Benchmark for cubic HfO2 (Fm-3m)

### Lattice constant a
| source | value | notes |
|---|---|---|
| DFT-PBEsol | 5.021 Å | calculated |
| DFT-PBE | 5.081 Å | calculated |
| DFT-r2SCAN | 5.034 Å | calculated |
| DFT (LDA) | 4.985 Å | calculated |
| experiment | 5.125 Å | cubic |
| experiment | 5.12 Å | fluorite |
| experiment | 5.11 Å | cubic |

### Density
| source | value | notes |
|---|---|---|
| DFT-r2SCAN | 10.8 g/cm³ | calculated |
| DFT-PBEsol | 11.05 g/cm³ | calculated |
| DFT-HSE06 | 10.82 g/cm³ | calculated |
| DFT (LDA) | 11.29 g/cm³ | calculated |
| DFT-PBE | 10.65 g/cm³ | calculated |
| r2SCAN0 | 10.93 g/cm³ | calculated |
| r2SCAN+rVV10 | 10.88 g/cm³ | calculated |
| experiment | 10.3 g/cm³ | fluorite, high-temperature phase |
| experiment | 10.43 g/cm³ | cubic |

### Static dielectric constant
| source | value | notes |
|---|---|---|
| DFT-PBE | 38.66 | calculated |
| revPBE | 44.36 | calculated |
| DFT-PBEsol | 33.77 | calculated |
| DFT-r2SCAN | 34.8 | calculated |
| experiment | 22 | single crystal, 298 K, stabilized with 15% yttria |

### Volume
| source | value | notes |
|---|---|---|
| PET-MAD-S 1.6 (machine-learned potential) | 10.75 Å³/atom | calculated |
| PBE+D3(BJ) | 10.88 Å³/atom | calculated |
| rVV10+U | 11.18 Å³/atom | calculated |
| vdW-DF-cx+U | 10.63 Å³/atom | calculated |
| DFT-PBE | 10.93 Å³/atom | calculated |
| DFT-HSE06 | 10.77 Å³/atom | calculated |
| r2SCAN0 | 10.66 Å³/atom | calculated |
| PET-OMAD-S+D3(BJ) (machine-learned potential) | 10.45 Å³/atom | calculated |
| GAM | 10.98 Å³/atom | calculated |
| r2SCAN-L | 10.69 Å³/atom | calculated |
| DFT-PBEsol | 10.58 Å³/atom | calculated |
| DFT-r2SCAN | 10.66 Å³/atom | calculated |
| DFT (LDA) | 10.35 Å³/atom | calculated |
| SevenNet-l3i5+D3(BJ) (machine-learned potential) | 10.74 Å³/atom | calculated |
| experiment | 11.15 Å³/atom | diffraction |